TaVRh2 in P4/mmm; DFT-r2SCAN; largest spin moment within a sphere 1.03 μB
ScMnFeB2 in I-4m2, No. 119; DFT-r2SCAN; largest spin moment within a sphere 2.14 μB
BaCrOsO6 in P312, No. 149; DFT-r2SCAN; largest spin moment within a sphere 2.04 μB
SrLaCuSbO6 in Pc; r2SCAN+U; largest spin moment within a sphere 0.72 μB; best other order less best altermagnet -9.4 meV per magnetic atom
Sr2Mn2Cu15 in R-3m, No. 166; DFT-r2SCAN; largest spin moment within a sphere 3.80 μB
YHfCo2Zn in Imm2, No. 44; DFT-r2SCAN; largest spin moment within a sphere 0.94 μB
Sr2YNpO6 in P2_1/c, No. 14; r2SCAN+U; largest spin moment within a sphere 1.84 μB; best other order less best altermagnet -0.6 meV per magnetic atom
YMnSi2 in Cmcm, No. 63; DFT-r2SCAN; largest spin moment within a sphere 2.27 μB
Ru2MnAl in P4/mmm, No. 123; DFT-r2SCAN; largest spin moment within a sphere 3.13 μB
marinite lithium manganese sulfate; r2SCAN+U; largest spin moment within a sphere 4.26 μB; mean spin splitting in the top 1 eV of filled states 0.009 eV; mean spin splitting in the bottom 1 eV of empty states 0.010 eV; best other order less best altermagnet 0.4 meV per magnetic atom [lab value: ordered moment = 4.59 μB (for Mn, 1.85 K, neutron powder diffraction)]
YCo2Ge2 in I4/mmm, No. 139; DFT-r2SCAN; largest spin moment within a sphere 0.92 μB
Y2MnPt3Ga4 in P-4m2, No. 115; DFT-r2SCAN; largest spin moment within a sphere 3.77 μB
Fe5Se4 in I4/m, No. 87; DFT-r2SCAN; largest spin moment within a sphere 3.04 μB
YCo2Zn4 in I4/mmm; DFT-r2SCAN; largest spin moment within a sphere 1.81 μB
GdCu2Si2 in I4/mmm, No. 139; DFT-r2SCAN; largest spin moment within a sphere 7.08 μB [lab value: ordered moment = 7.2 μB (for Gd, give or take 0.4, at 2 K)]
Li5Cu3Ni2O10 in P-1, No. 2; r2SCAN+U; largest spin moment within a sphere 0.79 μB
Ta5W4Fe in P4/mmm; DFT-r2SCAN; largest spin moment within a sphere 1.75 μB
Cs3Cm(PO4)2 in P-3m1; DFT-r2SCAN; largest spin moment within a sphere 6.42 μB
Bi2CuF12 in P-1, No. 2; r2SCAN+U+rVV10; largest spin moment within a sphere 0.83 μB
Y3FeGa3Ge2 in P-62m, No. 189; DFT-r2SCAN; largest spin moment within a sphere 2.14 μB
Na2CoO3 in C2/m, No. 12; r2SCAN+U; largest spin moment within a sphere 1.00 μB
Cu2SnF8 in C2/m, No. 12; r2SCAN+U; largest spin moment within a sphere 0.81 μB
Hf3Ag4 in I4/mmm, No. 139; DFT-r2SCAN; largest spin moment within a sphere 0.20 μB
CdMnIn4Se8 in P-4, No. 81; r2SCAN+rVV10; largest spin moment within a sphere 4.29 μB